r²SCAN predicts that Cd2CrMoO8 (space group I-4m2) (remark: doubtful) has a hole mass (harmonic mean over directions) of 3.573 m_e.
DFT-LDA predicts that moncheite (platinum ditelluride) has a density of states within about 0.2 eV of the Fermi level of 0.426 states/eV per atom and a mean Fermi velocity of 6.070 10⁵ m/s.
Stillinger-Weber (force field) gives Cd2Zn3S4Se (space group R3m, No. 160) (-3.6% biaxial strain in the (0001) plane) a volume of 21.2 Å³ per atom.
GGA-PBE gives Pb3HfTi2O9 (space group Cmmm, No. 65) (remark: doubtful: it includes the strain energy of another functional's geometry) an energy of formation of -2.31 eV per atom.
r²SCAN gives SrTa2V2O11 (space group R-3m, No. 166) a largest spin moment on one atom of 0.000 μB.
GW (G0W0@PBE) predicts that MgZnO2 (space group P3m1, No. 156) (+3.6% uniaxial strain along [0001]) has a calculated band gap of 3.28 eV. Experiment gives Mg0.5Zn0.5O (alloy) a band gap of 4.5 eV (film).
MACE-MPA-0 (machine-learned potential) predicts that HfRhGe (space group P-62m, No. 189) (at 2 GPa) has a volume of 16.5 Å³ per atom.
PET-OMat-S (machine-learned potential) gives ThNi2Si2 (space group I4/mmm, No. 139) a shear modulus (Hill average) of 72.61 GPa, a Young's modulus (Hill average) of 187.3 GPa, an elastic constant C11 of 242.6 GPa, an elastic constant C12 of 93.63 GPa, an elastic constant C13 of 109.4 GPa and an elastic constant C33 of 228.8 GPa.
r²SCAN predicts that CsSnBrI2 perovskite (space group P4/mmm, No. 123) (+1.5% biaxial strain in the (001) plane, other dimensions held) has a mean in-plane stress, positive in tension of 0.663 GPa.
MS2 gives AgZn (space group Pm-3m, No. 221) (on the lattice of AgCd) a calculated band gap of 0.00 eV. As measured, unstrained AgZn (phase not stated) has a band gap of 0 eV (metallic, no gap).
PET-OMAD-S (machine-learned potential) gives alpha-bismuth triborate (-0.8% uniaxial strain along [001]) a volume of 11.6 Å³ per atom. Experiment gives unstrained BiB3O6 (C2) a volume of 11.13 Å³/atom (diffraction).
Stillinger-Weber (force field) predicts that Cd3S2Se (space group P3m1) (-1% biaxial strain in the (10-10) plane) has an energy relative to the unstrained cell of 2.023 meV/atom and a mean in-plane stress, positive in tension of -1.283 GPa.